Computed values

Sr2AuIn3 (Cm)
functional: HSE12
calculated energy gap: 0.0 eV

Ag2HgSI2 (Cmc21), (100) facet, film thickness 20.3 Å
functional: hybrid DFT (HSE06)
calculated energy gap: 2.5 eV

SnAu, (110) film, thickness t ≈ 15 Å
functional: hybrid DFT (HSE06)
calculated energy gap: 0.0 eV

Ta2W9Mo (P-3m1)
functional: r2SCAN+D3(BJ)-ATM
calculated energy gap: 0.0 eV

Cu2GeSeS2 (Cc)
functional: TM
remark: doubtful: the gap is so narrow that the bands may be crossed or inverted
calculated energy gap: 0.1 eV

SrPtIn (P-62m)
functional: hybrid DFT (HSE06)
calculated energy gap: 0.0 eV

TaW2Mo, (010) film, thickness t ≈ 11 Å (ordered-cell indices), Ti substitution at the outermost Mo sites
functional: hybrid DFT (HSE06)
calculated energy gap: 0.0 eV

BaCa2P2 (P-3m1)
functional: DFT (r2SCAN)
calculated energy gap: 1.8 eV

LaAuSn (P63mc), (11-20) facet, film thickness 7.1 Å
functional: hybrid DFT (HSE06)
calculated energy gap: 0.0 eV

MnRhIrSi (F-43m)
functional: hybrid DFT (HSE06)
calculated energy gap: 0.0 eV

lanthanum diselenide (P21/c)
functional: HLE17
calculated energy gap: 0.6 eV
expt.: LaSe2 (P21/c): band gap 1.06 eV (film, optical transmission)

AuCu2 (I4/mmm), (110) facet, film thickness 6.5 Å
functional: HISS+SOC
calculated energy gap: 0.0 eV

MgBeSe2 (I-42d), (110) facet, film thickness 8.0 Å
functional: DFT (LDA)
calculated energy gap: 3.0 eV

Sc3Ir2Sn (P4/mmm), (110) facet, film thickness 8.8 Å
functional: r2SCAN+D3(BJ)-ATM
calculated energy gap: 0.0 eV

MgAlGaHfO6 (R3)
functional: hybrid DFT (HSE06)
calculated energy gap: 6.5 eV

Fe3RuP4 (C2)
functional: hybrid DFT (HSE06)
calculated energy gap: 0.0 eV

TaNbIr4 (P1)
functional: DFT (r2SCAN)
calculated energy gap: 0.0 eV

KAuC2 (P4/mmm)
functional: DSH
calculated energy gap: 3.7 eV

iridium diphosphide (P21/c)
functional: DFT (LDA)
calculated energy gap: 0.6 eV
expt.: optical gap 1.0 eV (arsenopyrite, powder, 295 K, approximate, diffuse reflectance)

Ti2IrRh (Cmcm), (001) facet, film thickness 4.3 Å
functional: DFT-PBEsol
calculated energy gap: 0.0 eV

LaH2I (P-3m1), sheet, 1-layer-thick film
functional: HSE06+D3
calculated energy gap: 3.1 eV

TiRhAs (F-43m)
functional: DFT (r2SCAN)
calculated energy gap: 1.0 eV

MgCdTaPd9 (I4/mmm)
functional: DFT (r2SCAN)
calculated energy gap: 0.0 eV

Sr2ZnSb2 (Ibam)
functional: hybrid DFT (HSE06)
calculated energy gap: 0.4 eV

HgHfTiAg (Cmm2)
functional: hybrid DFT (HSE06)
calculated energy gap: 0.0 eV

CrPt5 (P4/mmm)
functional: hybrid DFT (HSE06)
calculated energy gap: 0.0 eV

Ni3Cu2Ga (P-3m1)
functional: hybrid DFT (HSE06)
calculated energy gap: 0.0 eV

V4MoMn5 (P4/mmm), (110) facet, film thickness 4.0 Å
functional: hybrid DFT (HSE06)
calculated energy gap: 0.0 eV

CaBi2O6 (P-31m)
functional: SCAN+rVV10
calculated energy gap: 1.6 eV

Bi2SSeI2 (Pm), sheet, 3 layers thick
functional: HSEsol
calculated energy gap: 1.9 eV

FePt2Ni2 (R3m), (11-20) facet, film thickness 5.3 Å
functional: DFT (r2SCAN)
calculated energy gap: 0.0 eV

Pb4SnSSe4 (C2/m), (010) facet, film thickness 8.5 Å
functional: vdW-DF3-opt1
calculated energy gap: 0.9 eV